monoclinic Ti2PtNiGe2 (Pm, monoclinic), neutral point defect V_Pt (site 2 of 4), 48-atom cell | LDA | calculated largest spacing between adjacent energy levels near the Fermi level 0.390 eV | calculated HOMO-LUMO energy gap ΔEHL 0.390 eV
triclinic Si2Te2I (P-1, triclinic) | HSE06+D3(BJ) | calculated largest spacing between adjacent energy levels near the Fermi level 1.807 eV | calculated HOMO-LUMO energy gap ΔEHL 1.807 eV
CdCN2 (R-3m) | optB86b-vdW | calculated largest spacing between adjacent energy levels near the Fermi level 2.317 eV | calculated HOMO-LUMO energy gap ΔEHL 2.317 eV
hexagonal La3YO6 (P-6m2, hexagonal) | r2SCAN+SOC | calculated largest spacing between adjacent energy levels near the Fermi level 1.932 eV | calculated HOMO-LUMO energy gap ΔEHL 1.932 eV
monoclinic Ba4Bi2O (P2_1/m, monoclinic), neutral point defect V_Ba (site 3 of 3), 28-atom cell | r²SCAN (remark: doubtful: the moment doesn't fit the electron count, so bands are partly filled on this k-mesh) | calculated largest spacing between adjacent energy levels near the Fermi level 0.760 eV | calculated HOMO-LUMO energy gap ΔEHL 0.000 eV
chalcopyrite AgAlSe2 (I-42d) | AM05 | calculated largest spacing between adjacent energy levels near the Fermi level 1.212 eV | calculated HOMO-LUMO energy gap ΔEHL 1.212 eV [expt.: band gap 2.55 eV (chalcopyrite)]
Li3NbO4 (I-43m), Sr substituting for Nb, 1 in 4 | evGW0@r2SCAN (remark: doubtful) | calculated largest spacing between adjacent energy levels near the Fermi level 3.234 eV
trigonal MgCdHgS3 (P3m1, trigonal), point defect Ga_Hg (site 2 of 2), 1 in 6 | HSE06 (remark: doubtful: the k-mesh, or the interpolation on it, may be too coarse) | calculated largest spacing between adjacent energy levels near the Fermi level 0.754 eV | net magnetic moment of the simulation cell (spin only) 0.000 Bohr magnetons | largest on-site spin moment 0.000 Bohr magnetons
monoclinic Mg2VO3 (C2/m, monoclinic), neutral vanadium-on-magnesium antisite, 48-atom cell | HSE06 (remark: doubtful: the run may have ended in a false, metastable or unconverged electronic or spin state) | calculated largest spacing between adjacent energy levels near the Fermi level 2.990 eV | calculated HOMO-LUMO energy gap ΔEHL 2.990 eV | net magnetic moment of the simulation cell (spin only) 1 Bohr magnetons
monoclinic Cd4GeSe6 (Cc, monoclinic), point defect Sb_Se (site 1 of 6), 1 in 24 | r²SCAN (remark: doubtful) | calculated largest spacing between adjacent energy levels near the Fermi level 0.313 eV [expt.: undoped Cd4GeSe6 (Cc): band gap 1.77 eV (single crystal, direct, photocurrent quantum yield spectra)]
rhombohedral In2GaAl3N6 (R3, rhombohedral), point defect S_N (site 2 of 4), 1 in 24 | LDA | calculated largest spacing between adjacent energy levels near the Fermi level 1.444 eV | calculated HOMO-LUMO energy gap ΔEHL 0.000 eV
ZnN6 (C2) | RS-DDH | calculated largest spacing between adjacent energy levels near the Fermi level 6.439 eV | calculated HOMO-LUMO energy gap ΔEHL 6.439 eV
monoclinic Mg5P8 (C2/m, monoclinic), point defect Ca_Mg (site 3 of 3), 1 in 10 | HSE06 | calculated largest spacing between adjacent energy levels near the Fermi level 1.273 eV | calculated HOMO-LUMO energy gap ΔEHL 1.273 eV
zircon LuVO4, point defect P_O, 4.17% P | vdW-DF-cx (remark: doubtful) | calculated largest spacing between adjacent energy levels near the Fermi level 0.888 eV [expt.: undoped LuVO4 (I41/amd): band gap 3.87 eV (luminescence excitation spectra)]
zinc-blende GaN (F-43m) | r²SCAN | calculated largest spacing between adjacent energy levels near the Fermi level 2.168 eV | calculated HOMO-LUMO energy gap ΔEHL 2.168 eV [expt.: band gap 3.23 eV (zincblende, 298 K)]
Ge2SeTe (R3m), neutral Te vacancy, 28-atom cell | r2SCANh | calculated largest spacing between adjacent energy levels near the Fermi level 0.329 eV | calculated HOMO-LUMO energy gap ΔEHL 0.329 eV